DFT results

* (010)-oriented ZnMgSe$_{2}$ surface in No. 33: r2SCAN+rVV10 γ$_{surf}$ 0.5 J m⁻²
* NaH2PO4 in P21/c: DFT (r2SCAN) average volume per atom 10 A^3/atom [measured: volume 10.36 Å³/atom (30 K, diffraction)]